Computed values

DFT (PBE) gives Hf2YZr (Pmm2) a D(E) averaged from about 0.2 eV below to about 0.2 eV above EF of 0.843 states/eV per atom and a ⟨vF⟩ of 2.747 10⁵ m/s.
DFT (r2SCAN) gives Pd2SnGe (Pmn21) (-3% uniaxial strain along [100], other dimensions held) a D(E) averaged from about 0.2 eV below to about 0.2 eV above EF of 0.225 states/eV per atom, a strain energy Es of 8.063 meV per atom and a uniaxial stress σ (positive in tension) of -4.691 GPa.
revPBE predicts that BiFeMoP (Pm) (on the lattice of FeMoPSb) has a D(E) averaged from about 0.2 eV below to about 0.2 eV above EF of 0.700 states/eV per atom, a spin polarization near EF of -15.30 % and a maximum local spin moment of 0.741 μ_B.
DFT (PBE) gives hcp Cd a D(E) averaged from about 0.2 eV below to about 0.2 eV above EF of 0.337 states/eV per atom, a Drude plasma energy ħω_p averaged over directions of 8.153 eV, a Drude plasma frequency for light polarized in the basal plane of 7.998 eV, an ωp ∥ c of 8.455 eV, a direction-averaged ρλ of 10.31 10⁻¹⁶ Ω m² and an in-plane ρλ product of 10.33 10⁻¹⁶ Ω m².
rVV10 predicts that BInP2 (P-6m2) (remark: doubtful) has a D(E) averaged from about 0.2 eV below to about 0.2 eV above EF of 0.220 states/eV per atom.
DFT (PBEsol) predicts that AgNi (Cmmm) (remark: doubtful) has a D(E) averaged from about 0.2 eV below to about 0.2 eV above EF of 1.014 states/eV per atom and a spin polarization near EF of -41.76 %.
LAK gives TiYO3 (P3m1) a D(E) averaged from about 0.2 eV below to about 0.2 eV above EF of 0.318 states/eV per atom, a spin polarization near EF of 100 % and a maximum local spin moment of 0.945 μ_B. Experiment gives TiYO3 (Pnma) an ordered moment of 0.77 μB (powder, for Ti, low temperature, neutron diffraction).
DFT (PBEsol) predicts that Fe2Mn (Fmmm) (-4.5% biaxial strain in the (001) plane, other dimensions held) has a D(E) averaged from about 0.2 eV below to about 0.2 eV above EF of 1.168 states/eV per atom, a ⟨vF⟩ of 3.382 10⁵ m/s, a spin polarization near EF of 25.90 %, a maximum local spin moment of 1.872 μ_B, a strain energy Es of 92.77 meV per atom and a mean in-plane normal stress in the tension-positive convention of -34.94 GPa.
DFT (r2SCAN) gives As2BePb (R3m) a D(E) averaged from about 0.2 eV below to about 0.2 eV above EF of 0.092 states/eV per atom.
MS2 predicts that Ge3Pd3PtSi (Pm) has a D(E) averaged from about 0.2 eV below to about 0.2 eV above EF of 0.256 states/eV per atom.
DFT (PBE) gives NiPtSi4 (R-3m) (at 2.5 GPa) a D(E) averaged from about 0.2 eV below to about 0.2 eV above EF of 0.319 states/eV per atom.
rev-vdW-DF2 gives GeSiV6 (Pm-3) (+2.4% uniaxial strain along [001]) a D(E) averaged from about 0.2 eV below to about 0.2 eV above EF of 1.387 states/eV per atom.
optB86b-vdW predicts that Ag (Fm-3m) has a D(E) averaged from about 0.2 eV below to about 0.2 eV above EF of 0.267 states/eV per atom, a ⟨vF⟩ of 14.16 10⁵ m/s, an isotropic shear modulus μ (Hill approximation) of 32.09 GPa, a Young's modulus E in the Hill approximation of 87.56 GPa, an elastic stiffness c11 of 130.0 GPa and an elastic stiffness c12 of 96.19 GPa. In the lab, it shows a shear modulus of 29 GPa (polycrystal, cast block, average over directions, torsion), a Young's modulus of 83 GPa (bulk reference value), a C11 of 124 GPa (fcc, 298 K) and a C12 of 89.7 GPa (fcc, single crystal, 298 K).
r2SCAN+rVV10 gives NbO6Pb2Zr (P4mm) (-1.2% biaxial strain in the (001) plane) a D(E) averaged from about 0.2 eV below to about 0.2 eV above EF of 0.262 states/eV per atom.
DFT (PBE) predicts that CoGa5Y (P4/mmm) has a D(E) averaged from about 0.2 eV below to about 0.2 eV above EF of 0.301 states/eV per atom.
rev-vdW-DF2 gives Nb2S3Se (P3m1) a D(E) averaged from about 0.2 eV below to about 0.2 eV above EF of 0.901 states/eV per atom.
PW91 predicts that In (Pm-3m) has a D(E) averaged from about 0.2 eV below to about 0.2 eV above EF of 0.577 states/eV per atom.
DFT (LDA) gives HgPbSTe (Pmm2) a D(E) averaged from about 0.2 eV below to about 0.2 eV above EF of 0.072 states/eV per atom, an isotropic shear modulus μ (Hill approximation) of 17.43 GPa, a Young's modulus E in the Hill approximation of 44.76 GPa, a νH of 0.284, a polycrystalline longitudinal sound velocity of 2.606 km s⁻¹ and a polycrystalline transverse sound velocity of 1.432 km s⁻¹.
DFT (PBEsol) predicts that BiNbO6Pb2 (P4/mmm) has a D(E) averaged from about 0.2 eV below to about 0.2 eV above EF of 0.207 states/eV per atom.
optB86b-vdW gives CdSnTe2 (C2/m) (on the lattice of SnGeTe2) a D(E) averaged from about 0.2 eV below to about 0.2 eV above EF of 0.279 states/eV per atom and a ⟨vF⟩ of 6.592 10⁵ m/s.
DFT (LDA) gives BiNbO6Sr2 (P4/mmm) a D(E) averaged from about 0.2 eV below to about 0.2 eV above EF of 0.117 states/eV per atom.
DFT (PBEsol) gives a 2D sheet of Te2W a D(E) averaged from about 0.2 eV below to about 0.2 eV above EF of 0.169 states/eV per atom.
DFT (PBE) gives rock-salt FeO (started as rocksalt) a D(E) averaged from about 0.2 eV below to about 0.2 eV above EF of 0.635 states/eV per atom, a ⟨vF⟩ of 3.187 10⁵ m/s, a spin polarization near EF of -96.00 % and a maximum local spin moment of 3.585 μ_B. Experiment gives FeO (Fm-3m) an ordered moment of 4.03 μB (for Fe, for the composition Fe₀.₉₉O, at 8 K, by neutron diffraction, on a powder).
DFT (PBE) gives a sheet of VSnSe4 (+0.75% biaxial strain in its plane) a D(E) averaged from about 0.2 eV below to about 0.2 eV above EF of 0.498 states/eV per atom, a spin polarization near EF of 62.78 %, a maximum local spin moment of 0.971 μ_B, a strain energy Es of 0.831 meV per atom and a mean in-plane stress (σxx + σyy)/2 (negative in compression) of 0.538 N/m.